ordered Ta0.25Nb0.75Co in No. 107
functional: HISS
mean atomic volume: 14.1 Å^3/atom

CoVSiGe in No. 25, SL with (m, n) = (1, 1)
functional: r²SCAN
mean atomic volume: 12.8 Å^3/atom

AlB2-type VB2 in P6/mmm
functional: HSE
mean atomic volume: 7.6 Å^3/atom
lab value: volume 7.93 Å³/atom (295 K, diffraction)

RuFeV2 in No. 51, SL with (m, n) = (4, 4)
functional: PET-OMat-S (machine-learned potential)
mean atomic volume: 12.8 Å^3/atom

Al2ZnMg2 in No. 10
functional: MS0
remark: doubtful: it relaxed to a cell whose proportions differ from the given one's by over 8%
mean atomic volume: 18.4 Å^3/atom

FeNiCo6Al4 in Pmmm, 1 + 1 superlattice
functional: GGA-PBEsol
mean atomic volume: 11.1 Å^3/atom

Pd4W in No. 87
functional: r²SCAN
mean atomic volume: 14.9 Å^3/atom

Pt2W in No. 71
functional: EAM (force field)
mean atomic volume: 16.1 Å^3/atom

Nb2Pd in I4/mcm
functional: SevenNet-l3i5 (machine-learned potential)
mean atomic volume: 17.9 Å^3/atom

PtIrCaSiGe in No. 11, SL with (m, n) = (2, 2)
functional: GGA-PBEsol
mean atomic volume: 17.4 Å^3/atom

RhAl4 in I4/m
functional: BEEF-vdW
mean atomic volume: 15.0 Å^3/atom

MoCrMg2N4 in No. 164, SL with (m, n) = (2, 2)
functional: r2SCAN-L
mean atomic volume: 9.2 Å^3/atom

Zn2HfSnO6 in R3, 2 + 2 superlattice
functional: HSE
mean atomic volume: 11.4 Å^3/atom

Hg2Pb2S3Se in No. 160
functional: HSE
mean atomic volume: 25.5 Å^3/atom

B1 zirconium mononitride
functional: GGA-PBEsol
mean atomic volume: 11.8 Å^3/atom
lab value: volume 11.99 Å³/atom (diffraction)

CoRhW2 in No. 123
functional: SevenNet-l3i5 (machine-learned potential)
mean atomic volume: 13.9 Å^3/atom